CuAlCr₄S₈ (I4̄m2), substitutional Sn impurity at the Cr site, 1 in every 8 substituted by GGA-PBE → lattice parameter a 7.106 Å, c-axis length 10.04 Å, mean dopant–neighbour distance over the 6 closest atoms 2.611 Å, relative change in volume per atom 2.430 %
PtCu3 (Pm-3m), Ir substituting for Pt, 1 in 8 by optB86b-vdW → density of electronic states g(E) within roughly 0.4 eV on either side of the Fermi level 0.479 states/eV per atom
PbC2O4 (P-1) by rev-vdW-DF2 → volume per atom 13.2 Å3/atom
iron oxychloride (Pmmn), two-dimensional (2D) nanosheet, 1L nanosheet by r²SCAN (remark: not the ground state) → ionisation energy 6.96 eV
titanium monosulfide (101̄0) (P6₃/mmc), d_slab = 5.6 Å by GGA-PBE → density of electronic states g(E) within roughly 0.2 eV on either side of the Fermi level 0.647 states/eV per atom
Pb3S2Se (C2/m) by GGA-PBEsol → lattice parameter a 18.40 Å, unit cell dimension b 4.221 Å, c-axis length 8.442 Å, ∠(a, c) of the conventional cell 103.3 °
CsCl-type IrGa, substitutional Fe impurity at the Ir site, 1 in every 16 substituted by GGA-PBEsol (remark: doubtful) → cell spin magnetic moment 0.323 μB, maximum local spin moment 0.564 μB
Fe₈SnGeSi₆ (R3) by PET-OMat-S (machine-learned potential) → shear modulus (VRH average) 105.7 GPa, Young's modulus (Voigt–Reuss–Hill average) 264.9 GPa, c11 320.8 GPa, c12 109.6 GPa, c13 104.7 GPa, c33 330.4 GPa
PZT 50/50 (0 1 0) (Amm2), d_slab = 16.0 Å by GGA-PBEsol → electron affinity χ 3.11 eV
BiTeCl (P63mc), neutral Bi interstitial, under -1% of biaxial strain in the (0001) plane (on the ordered crystal's own axes), 24-atom cell, from the pure elements by PBE+D3(BJ) → E_f 1.92 eV
ordered Ga₀.₅Al₀.₅As (112̄0) (P3m1), d_slab = 6.0 Å by PBE+D3 → ionisation energy 5.30 eV
Mg2ZnO3 (P-3m1) by GGA-PBE → lattice parameter a 3.030 Å, c-axis length 7.396 Å
Ta₂Mo₂CN (I4̄m2) by GGA-PBEsol (remark: without LO-TO splitting) → maximum zone-center phonon frequency (no LO-TO splitting) 685 1/cm
antimony selenide (Pnma), two-dimensional (2D) nanosheet, 1L nanosheet by HSE06@PBE → ionisation energy 5.48 eV [measured: Sb2Se3 (orthorhombic, Pbnm setting, Pnma): ionisation energy 5.13 eV ((100) face, XPS valence band edge and secondary electron cut-off)]
MnIrSi (0 1 0) (Pnma), d_slab = 5.8 Å by GGA-PBE → mean NN distance 2.432 Å, film thickness (nucleus to nucleus) 4.114 Å, minimum atomic pair distance r_min 2.343 Å
BaHCl (P4/nmm), (100) surface, 6.5 Å film by HSE06@PBE → calculated Eg (direct) 4.536 eV